formula & symmetry & system & theory & cell volume per atom [Å3/atom] & experiment \\
\hline
orthorhombic intermetallic Ag₂CuIn & Imm2 & - & GGA-PBEsol & 16.4 & - \\
orthorhombic intermetallic Nb₂Ir₃ & Immm & - & GGA-PBEsol & 15.3 & - \\
monoclinic lanthanum nickel platinum silicide (La₂NiPtSi₂) & Pc & - & MACE-MPA-0 (machine-learned potential) & 21.6 & - \\
cubic intermetallic Mo₆PtAg & Pm3̄ & - & HSE & 15.4 & - \\
AlC₂Mo₂Ti MAX phase & - & - & optPBE-vdW & 12.3 & - \\
half-Heusler AsCoZr & - & -1.2% biaxial strain in the (001) plane & DFT-LDA & 15.3 & - \\
cubic BaNaO₆WY & F4̄3m & - & BLYP & 15.0 & - \\
Mo3WO12 & Cm & +1.2% biaxial strain in the (001) plane & GGA-PBEsol & 14.1 & - \\
tetragonal intermetallic TiNbWAl & P4mm & at 5 GPa & DFT-LDA & 15.3 & - \\
rhombohedral magnesium germanide (MgGe₂) & R3̄m & - & vdW-DF2 & 24.2 & - \\
half-Heusler TaCoSn & F-43m & - & DFT-LDA & 16.6 & - \\
MgScRuCu & F-43m & - & HSE & 15.8 & - \\
rhombohedral intermetallic SrMgAg₂ & R3̄m & - & BEEF-vdW & 27.2 & - \\
cubic CTe₂ & Pa3̄ & at 1.5 GPa & PET-OMat-S+D3(BJ) (machine-learned potential) & 29.7 & - \\
A15 PdTi₃ & - & - & HISS & 15.9 & - \\
hexagonal intermetallic Cu₆AlGa & P6̄m2 & - & r²SCAN+SOC & 12.1 & - \\
tetragonal barium hafnium selenide (Ba₂HfSe₄) & I4/mmm & +1% biaxial strain in the (001) plane & r²SCAN & 31.7 & - \\
rhombohedral CGe₂Si₂ & R3m & +2.4% biaxial strain in the (0001) plane & r²SCAN & 17.6 & - \\
tetragonal intermetallic Ba₄MgIn & P4/mmm & - & r²SCAN & 49.2 & - \\
trigonal NbSSe₃W & P3m1 & - & rVV10 & 21.4 & - \\
orthorhombic calcium germanide (CaGe) & Cmcm & - & GGA-PBEsol & 24.0 & - \\
Ruddlesden-Popper Ba2SnO4 & I4/mmm & - & GGA-PBEsol & 16.2 & volume 16.17 Å³/atom (diffraction) \\
hexagonal barium sulfide (BaS) & P6₃/mmc & - & r²SCAN & 32.6 & BaS (Fm-3m): volume 32.58 Å³/atom (diffraction) \\
hexagonal BCNa & P6₃/mmc & +1.5% biaxial strain in the (0001) plane & GGA-PBEsol & 9.7 & - \\
RuPtGa2 & P4/mmm & - & r²SCAN & 14.0 & - \\
tetragonal silver indium tin telluride (AgInSnTe₄) & I4̄ & - & r²SCAN & 35.2 & - \\
tetragonal O₂Se & P4₁2₁2 & - & MS-B86bl & 16.8 & O2Se (P42/mbc): volume 14.58 Å³/atom (139 K, diffraction) \\
orthorhombic vanadium sulfide (VS) & Pnma & -1% biaxial strain in the (001) plane & r²SCAN & 13.3 & unstrained VS (Pnma): volume 14.11 Å³/atom (diffraction) \\
IrPS & P213 & +3.6% uniaxial strain along [001] & GGA-PBEsol & 15.3 & - \\
Cu2HgIn2Se3S2 & Cm & - & HSE & 24.3 & - \\
monoclinic iron chromium sulfide (FeCr₂S₄) & C2/m & at 6 GPa & r²SCAN+rVV10 & 12.8 & FeCr2S4 (Fd-3m) at ambient pressure: volume 17.83 Å³/atom (diffraction) \\
orthorhombic Al₃Nb₂TaTi₃W₃ & Cmm2 & - & HSE & 16.4 & - \\